At the GGA-PBEsol level, Zr2Zn2Ag2InAl (space group No. 115) shows a density of states within about 0.2 eV of the Fermi level of 0.375 states/eV per atom, a shear modulus (Hill average) of 27.70 GPa, a Young's modulus (Hill average) of 76.86 GPa, an elastic constant C11 of 160.3 GPa, an elastic constant C12 of 78.07 GPa and an elastic constant C13 of 103.3 GPa. According to MACE-MPA-0 (machine-learned potential), V2ZnN (space group No. 194) (remark: without LO-TO splitting) has a highest zone-center phonon frequency of 495 cm-1. At the PET-OMat-S (machine-learned potential) level, Y3RhAl3Ge2 (space group P-62m) shows an elastic constant C44 of 82.37 GPa, a Poisson's ratio (Hill average) of 0.227, a longitudinal speed of sound in a polycrystal of 5.515 km/s, a transverse speed of sound in a polycrystal of 3.276 km/s and an elastic Debye temperature of 398.7 K. At the HISS level, Ti2Cu3Ag (space group P-6m2) shows a volume of 14.2 Å³/atom. At the HSE level, Yb6NbO12 (space group No. 148) shows a volume of 12.9 Å³/atom. As measured, unstrained Ca3N2 (α, anti-bixbyite, Ia-3) has a band gap of 1.55 eV. According to GW (G₀W₀@r²SCAN), Ca3N2 (calcium nitride) (space group No. 164) ((10-10) in-plane biaxial strain of +2.4%, no out-of-plane cell relaxation) has a calculated band gap of 2.41 eV. According to PET-OMAD-S (machine-learned potential), TiRuAl2 (space group No. 123) has a shear modulus (Hill average) of 72.68 GPa, a Young's modulus (Hill average) of 184.3 GPa, an elastic constant C11 of 225.6 GPa, an elastic constant C12 of 94.73 GPa, an elastic constant C13 of 102.0 GPa and an elastic constant C33 of 158.3 GPa. At the GGA-PBEsol level, ZrNi2Sb (space group No. 194) shows a resistivity from phonons at 300 K (in the basal plane) of 41.25 μΩ cm, a resistivity from phonons at 300 K (along c) of 139.6 μΩ cm, an electron-phonon coupling constant λ of 0.441 and an electrons' mean free path at 300 K of 4.117 nm. At the HSE level, AlB2N3 (space group Imm2) (at 2 GPa) shows a calculated smallest direct gap of 4.792 eV. At the GGA-PBEsol level, ZrNiSi2 (space group No. 129) (lattice fixed to that of TiNiSi2) shows a density of states within about 0.2 eV of the Fermi level of 0.565 states/eV per atom. At the r²SCAN level, LaIrAl5 (space group No. 123) shows a resistivity from phonons at 300 K (in the basal plane) of 10.68 μΩ cm, a resistivity from phonons at 300 K (along c) of 36.16 μΩ cm, an electron-phonon coupling constant λ of 0.267 and an electrons' mean free path at 300 K of 14.43 nm. According to r²SCAN-L, Zr2NbRh (space group No. 123) (lattice fixed to that of Zr2NbAu) has a density of states within about 0.2 eV of the Fermi level of 1.171 states/eV per atom and a mean Fermi velocity of 3.328 10⁵ m/s. According to LDA+U, CdZn3Se3Te (space group No. 25) has a mean electron effective mass of 0.07 m_e. At the GGA-PBEsol level, BaScCuTe3 (space group No. 63) (remark: without LO-TO splitting) shows a highest zone-center phonon frequency of 215 cm-1. At the PET-OMAD-S+D3(BJ) (machine-learned potential) level, ordered In0.8Ga0.2Sb (space group No. 44) shows an elastic Debye temperature of 198.5 K. At the TASK level, BaAuSi2P3 (space group P21/m) shows a mean electron effective mass of 0.45 m_e. At the rev-vdW-DF2 level, TaNbCu3Al3 (space group No. 99) ((001)-plane biaxial strain: +3%) shows a density of states within about 0.2 eV of the Fermi level of 0.560 states/eV per atom. At the GGA-PBEsol level, Zn2SnSiSb2P2 (space group P1) shows a formation energy of -0.09 eV/atom. According to HSE06+BSE, CaAl2B2O7 (space group R32) (at 2 GPa) has a binding energy of the lowest direct exciton of 1.190 eV, an energy of the lowest bright exciton of 5.403 eV and a refractive index at 589 nm with excitons of 1.643. According to r²SCAN, ordered In0.6Al0.4As (space group No. 160) (+1.5% uniaxial deformation along [0001]) has an energy relative to the unstrained cell of 2.030 meV/atom and a uniaxial stress, positive in tension of 1.662 GPa. When CuAl0.5Ga0.5O2 (alloy, R-3m) at ambient pressure is measured, the band gap is 2.84 eV (optical absorption). According to HSEsol, Cu2GaAlO4 (space group No. 164) (P = 12 GPa) has a calculated band gap of 3.12 eV. According to DFT-LDA, Ba2MgSb2 (space group No. 164) has a formation energy of -0.71 eV/atom. According to r²SCAN, InLaPt2Al2 (space group No. 164) (remark: without LO-TO splitting) has a highest zone-center phonon frequency of 306 cm-1. According to HISS, HfZrPt2Ga4 (space group No. 38) has a calculated band gap of 0.00 eV. According to HSE, LaPtSi3 (space group No. 107) (lattice fixed to that of LaPtGe3) has a calculated band gap of 0.00 eV. At the GGA-PBEsol level, Hf3NbAl2 (space group C2/m) shows a volume of 18.6 Å³/atom. According to rSCAN, HfRu2In (space group No. 123) has a formation energy of -0.51 eV/atom. According to MACE-MPA-0 (machine-learned potential), In2Au3P5 (space group No. 160) has a shear modulus (Hill average) of 12.75 GPa, a Young's modulus (Hill average) of 35.76 GPa, an elastic constant C11 of 98.07 GPa, an elastic constant C12 of 59.28 GPa, an elastic constant C13 of 41.94 GPa and an elastic constant C33 of 78.30 GPa. At the r²SCAN level, GeSi11 (space group No. 156) shows a mean electron effective mass of 0.28 m_e. At the PET-OMat-S (machine-learned potential) level, Ga2BP3 (space group No. 156) shows a lowest optical phonon at the zone centre (negative if imaginary) of 73.96 cm⁻¹. According to MACE-MPA-0 (machine-learned potential), Ge4C (space group R3m) has a volume of 18.3 Å³/atom. At the r²SCAN level, CsMgSb (space group P4/nmm) shows a lowest optical phonon at the zone centre (negative if imaginary) of 52.00 cm⁻¹, a mean lattice thermal conductivity at 300 K of 2.207 W/(m K), a lattice thermal conductivity across the c axis at 300 K of 2.890 W/(m K), a lattice thermal conductivity along the c axis at 300 K of 0.842 W/(m K) and a mean lattice thermal conductivity at 300 K with a single isotope of each element of 2.234 W/(m K).